Simulation summary

crystal; symmetry; case; functional; remark; highest-frequency Γ mode without LO–TO splitting [cm-1]; experiment
magnesium indium sulfide MgIn2S3; No. 164; -; PET-OMat-S (machine-learned potential); without LO-TO splitting; 247; -
Mg4Rh2PtAu intermetallic; No. 166; -; PET-OMAD-S (machine-learned potential); without LO-TO splitting; 316; -
cubic tungsten carbide; -; -; PBEsol; without LO-TO splitting; 422; -
Li6AsBi; No. 187; -; LDA; without LO-TO splitting; 470; -
iron thioindate; No. 82; -; PET-OMat-S (machine-learned potential); without LO-TO splitting; 306; FeIn2S4 (alloy, Fd-3m): highest zone-centre phonon 370 cm⁻¹ (Raman scattering)
C4H5BrN2O; No. 2; at 3 GPa; rVV10; without LO-TO splitting; 3505; -
RuCo6Ag3 intermetallic; No. 156; -; MACE-MPA-0 (machine-learned potential); without LO-TO splitting; 241; -
titanium zirconium cobalt silicide TiZrCoSi2; No. 12; -; PET-OMat-S (machine-learned potential); without LO-TO splitting; 443; -
Ti4C2TeSe; No. 187; -; PBEsol; without LO-TO splitting; 592; -
tin lead silicide Sn7Pb6Si; No. 160; -; PET-MAD-S 1.6 (machine-learned potential); without LO-TO splitting; 278; -
MnCu4Zn5 intermetallic; No. 123; -; PET-OMat-S (machine-learned potential); without LO-TO splitting; 236; -
V2SiGe; No. 26; -; PET-OMat-S (machine-learned potential); without LO-TO splitting; 382; -
NpCuNO; No. 129; -; MACE-MPA-0 (machine-learned potential); without LO-TO splitting; 527; -
antifluorite magnesium germanide; -; at the lattice parameters of Mg2Si; LDA; without LO-TO splitting; 264; -
CdSbS2Cl; No. 12; -; HSE12; without LO-TO splitting; 348; -
Ta2WAl intermetallic; No. 123; -; PET-MAD-S 1.6 (machine-learned potential); without LO-TO splitting; 293; -
GeSeTe; -; sheet, -0.5% biaxial strain in its plane; r2SCAN; without LO-TO splitting; 245; -
Hg5S4Te; No. 82; -; MACE-MPA-0 (machine-learned potential); without LO-TO splitting; 234; -
magnesium tin zinc oxide Mg3SnZn3O7; No. 160; -; SevenNet-0 (machine-learned potential); without LO-TO splitting; 576; -
GaPbBi2; Fm-3m; -; LDA; without LO-TO splitting; 75; -
Zr3TiC2Ga2; P3m1; -; PBEsol; without LO-TO splitting; 602; -
CrCo2Ni9 intermetallic; No. 123; -; LDA; without LO-TO splitting; 299; -
InAl4BAs6; No. 156; -; PBEsol; without LO-TO splitting; 623; -
Fe5Ni6Sn intermetallic; No. 12; -; MACE-MPA-0 (machine-learned potential); without LO-TO splitting; 285; -
B2 HfRu; No. 221; uniaxial strain ε = -1.5% along [111]; PBEsol; without LO-TO splitting; 181; -
Y2TaAs3O; Immm; -; SevenNet-0 (machine-learned potential); without LO-TO splitting; 494; -
HfCuGeSi; No. 129; -; MACE-MPA-0 (machine-learned potential); without LO-TO splitting; 313; -
potassium calcium tin oxide KCaSn2O6; No. 65; -; SevenNet-0 (machine-learned potential); without LO-TO splitting; 607; -
K2AlF6; P-3m1; -; SevenNet-0 (machine-learned potential); without LO-TO splitting; 494; -
Fe2Mn7; P-62m; -; PET-OMat-S (machine-learned potential); without LO-TO splitting; 285; -
VCo2Pb intermetallic; No. 225; -; PBEsol; without LO-TO splitting; 201; -
BiPOS2; No. 129; -; MACE-MPA-0+D3(BJ) (machine-learned potential); without LO-TO splitting; 563; -